First-principles data

As measured, Ca2FeMoO6 (monoclinic double perovskite, P21/c) has a saturation moment per atom of 0.37 μB (ceramic, SQUID magnetometry). According to TASK, Ca2FeMoO6 (space group P4/mmm) has a magnetic moment of 0.5 μB per atom.

At the DFT (PBEsol) level, FeNi2S4 (space group C2/m) shows a magnetic moment of 0.1 μB per atom.

According to DFT (r2SCAN), rhombohedral MnHgTe$_{2}$ (space group R$\bar{3}$m) (up-up-down-down spin configuration) has a magnetic moment of 0.0 μB per atom.

According to DFT (PBEsol), trigonal BaNbP$_{2}$O$_{8}$ (space group P$\bar{3}$m1) (shear strain of +1.12% between the [0001] and [1$\bar{1}$00] directions) (remark: doubtful: a missing or small moment may come from starting with too little spin, or none) has a DOS within ~0.4 eV of E$_{F}$ of 0.361 states/eV per atom.

According to DFT (r2SCAN), rhombohedral In$_{6}$AlSb$_{7}$ (space group R3m) (+1.5% [1$\bar{1}$00] uniaxial strain) has a cell parameter a of 4.646 angstrom, a lattice parameter c of 78.57 angstrom, a ρ of 5.372 g/cm3, a ⟨d$_{NN}$⟩ of 2.804 angstrom, a shortest In–X distance (X in the first shell) of 2.830 angstrom and a distance from indium to the furthest atom in its first coordination sphere of 2.849 angstrom.

According to DFT (PBEsol), tetragonal Ni$_{3}$Pt$_{4}$Cu (space group P4/mmm) (+1% [001] uniaxial strain) has a magnetic moment of 0.4 μB per atom.

At the DFT (PBEsol) level, orthorhombic CaFeRhP$_{2}$ (space group F222) (F222-ordered) (remark: doubtful: it relaxed to a cell whose proportions differ from the given one's by over 8%) shows a volume per atom of 15 Å3/atom.

According to DFT (PBEsol), orthorhombic ordered Hf$_{0.75}$Ti$_{0.25}$O$_{2}$ (space group Pmmm) (at 1.5 gigapascals) has a calculated band gap of 1.7 eV.

At the DFT (r2SCAN) level, monoclinic MgHfZnCd (space group Cm) shows a volume per atom of 19 Å3/atom.

According to DFT (r2SCAN), monoclinic AgCu$_{2}$S$_{2}$O$_{10}$ (space group C2/m) (-1% [010] uniaxial strain) has a reflectivity at 589 nm of 12.51 %, an index of refraction at 589 nm of 1.098, an optical constant k at λ = 589 nm of 0.786, an index of refraction at 193 nm of 1.770 and an optical constant k at λ = 193 nm of 0.111.

At the DFT-LDA level, C4Cl3CoO4Pb (space group R3) shows a calculated band gap of 1.9 eV.

As measured, Ga2O3 (β, monoclinic, C2/m) has a smallest direct gap of 4.76 eV. According to HSE06@PBE, CaIrO3-type Ga$_{2}$O$_{3}$ (space group Cmcm) has a calculated smallest direct gap of 3.081 eV.